First-principles data

Sn2GeSi (space group P-4m2) by PBE+D3 → computed band gap 0.00 eV
NiCu8Sb3 (space group I-4m2), -1% uniaxial strain along [001] by GGA-PBEsol → density of states within about 0.4 eV of the Fermi level 0.370 states/eV per atom, energy relative to the unstrained cell 0.525 meV/atom, uniaxial stress, positive in tension -0.996 GPa
β-Ge3N4, +1% biaxial strain in the (0001) plane by GGA-PBE → mean electron mass 0.24 electron masses
cubic Sr2NiWO6, -2.4% biaxial strain in the (111) plane, other dimensions held by GGA-PBEsol → largest spin moment on one atom 1.594 μB, energy relative to the unstrained cell 18.08 meV/atom, mean in-plane stress, positive in tension -10.15 GPa [measured: unstrained Sr2NiWO6 (tetragonal B-site ordered double perovskite, I4/m): ordered moment 1.9 μB (for Ni, 1.5 K, neutron powder diffraction)]
SrNbAsO6 (space group P312, #149) by HSE06@PBE → computed smallest direct gap 4.122 eV
CdZn4S5 (space group R3m, #160), +4.5% shear strain between [0001] and [1-100] by GGA-PBEsol → hole mass (harmonic mean over directions) 0.515 m_e, energy relative to the unstrained cell 3.108 meV/atom, shear stress 1.089 GPa
Cs2PbCdCl6 (space group P4/mmm, #123) by GGA-PBEsol → energy of formation -1.52 eV per atom
GeSiO4 (space group P21, #4) by GGA-PBEsol → volume 14.8 Å³ per atom
HfTi2N3 (space group I4/mmm, #139) by GGA-PBE → density of states within about 0.2 eV of the Fermi level 0.366 states/eV per atom
HfSSe (space group P3m1, #156) by GW (G₀W₀@LDA) → computed band gap 1.13 eV
TiN (space group P63/mmc, #194) by GGA-PBEsol → volume 9.6 Å³ per atom [measured: TiN (Fm-3m): volume 9.51 Å³/atom (diffraction)]
In2GeSnO7 (space group Cm, #8) by GGA-PBE → energy of formation -1.56 eV per atom
KO3Br (space group R3m, #160) by PBEsol+D3 (remark: doubtful: it relaxed to a cell whose proportions differ from the given one's by over 8%) → computed band gap 2.91 eV
TaSiCSn (space group Pmm2, #25), at 10 GPa by GGA-PBEsol → volume 15.4 Å³ per atom
LaBiAl2O6 (space group P42/mcm, #132), at 4 GPa by GGA-PBEsol → change in volume -1.921 %
MoW2S9 (space group Cmmm, #65) by PET-OMAD-S (machine-learned potential) → lowest optical phonon at the zone centre (negative if imaginary) -128.9 cm⁻¹
AuSiAs (space group F-43m, #216) by GGA-PBE → energy of formation 0.30 eV per atom
Ir4GeSi (space group P-6m2, #187) by DFT-LDA → density of states within about 0.2 eV of the Fermi level 0.517 states/eV per atom
SiMoN2F4 (space group Amm2, #38) by PW91 → computed band gap 2.34 eV
Sr2ZrVO6 (space group P4/mmm, #123), +3% biaxial strain in the (001) plane by GGA-PBEsol → net moment 0.10 μB per atom
Ga2BAl3N6 (space group P31m, #157), +2% biaxial strain in the (0001) plane by PET-OMAD-S (machine-learned potential) → energy relative to the unstrained cell 11.48 meV/atom, mean in-plane stress, positive in tension 8.931 GPa
SrCaTi2O6 (space group I-42m) by DFT-LDA (remark: doubtful) → hole mass (harmonic mean over directions) 1.806 m_e
K2TaNbO6 (space group P4mm, #99), +2% biaxial strain in the (001) plane, other dimensions held by SevenNet-l3i5 (machine-learned potential) → energy relative to the unstrained cell 13.95 meV/atom, mean in-plane stress, positive in tension 8.002 GPa
Mg4GeSiO8 (space group P3m1, #156), +1.5% biaxial strain in the (10-10) plane by GGA-PBEsol → mean electron mass 0.40 electron masses